When SeSn2Te5Ti (space group #8) is calculated with rev-vdW-DF2, the cell volume per atom is 29.6 Å^3/atom.
We ran MACE-MPA-0+D3(BJ) (machine-learned potential) on Rh2BiPS2 (space group P21) and found that its cell volume per atom is 17.3 Å^3/atom.
We ran GGA-PBEsol on AlC3In2N3Si3 (space group #157) and found that its cell volume per atom is 11.8 Å^3/atom.
When Au2Sb (space group P63/mmc) is calculated with r²SCAN, the cell volume per atom is 21.9 Å^3/atom.
We ran MACE-MPA-0 (machine-learned potential) on AlCo3NbRh3 (space group #38) and found that its cell volume per atom is 13.4 Å^3/atom.
When AgRbS2Zn (space group #67) is calculated with HSE, the cell volume per atom is 26.1 Å^3/atom.
We ran PET-OMat-S (machine-learned potential) on vanadium(IV) oxide (space group #63) and found that its cell volume per atom is 12.6 Å^3/atom. In experiments on VO2 (P21/c), the volume is 9.84 Å³/atom (diffraction).
We ran SevenNet-l3i5 (machine-learned potential) on Ge2MoO6 (space group #15) and found that its cell volume per atom is 13.9 Å^3/atom.
When Hf2SSe5Zr (space group #8) is calculated with r2SCAN+D3(BJ), the cell volume per atom is 24.8 Å^3/atom.
We ran r²SCAN on Ag2S3Se2Sr2Zr (space group #12) and found that its cell volume per atom is 23.8 Å^3/atom.
We ran PET-OMat-S (machine-learned potential) on Al5As3Se3 (space group #25) and found that its cell volume per atom is 24.8 Å^3/atom.
We ran MACE-MPA-0 (machine-learned potential) on lutetium orthoniobate (space group #12) and found that its cell volume per atom is 15.3 Å^3/atom.
When D019 Co3Mo is calculated with MACE-MPA-0 (machine-learned potential), the cell volume per atom is 11.6 Å^3/atom. In the lab, it shows a volume of 11.69 Å³/atom (diffraction).
When GaRhRuTa (space group #119) is calculated with GGA-PBEsol, the cell volume per atom is 14.5 Å^3/atom.
We ran GGA-PBEsol on Al3Co2 (space group #164) and found that its cell volume per atom is 13.3 Å^3/atom.
When Zr8N2O3 (space group C2/m) is calculated with r²SCAN, the cell volume per atom is 14.9 Å^3/atom.
When bismuthinite (Bi2S3) (space group Pnma) is calculated with r2SCAN+D3(BJ), the cell volume per atom is 25.0 Å^3/atom. In experiments on it, the volume is 25.36 Å³/atom (diffraction).
We ran GGA-PBEsol on LaIr2GeP (space group P4/nmm) and found that its cell volume per atom is 17.3 Å^3/atom.
When O3Se5Zn4 (space group #215) is calculated with MACE-MPA-0 (machine-learned potential), the cell volume per atom is 17.3 Å^3/atom.
We ran HSE on CaNaP (space group #216) and found that its cell volume per atom is 25.8 Å^3/atom.
When Cl6IrMgRb (space group #149) is calculated with r²SCAN, the cell volume per atom is 28.4 Å^3/atom.
We ran GGA-PBEsol on TaNb3Ni4Pt4 (space group Pmm2) and found that its cell volume per atom is 14.2 Å^3/atom.
We ran PBEsol+D3(BJ) on CsRbMgCdSb2 (space group Pmm2) and found that its cell volume per atom is 32.1 Å^3/atom.
When Cu2HfS3 (space group #12) is calculated with r²SCAN, the cell volume per atom is 18.5 Å^3/atom.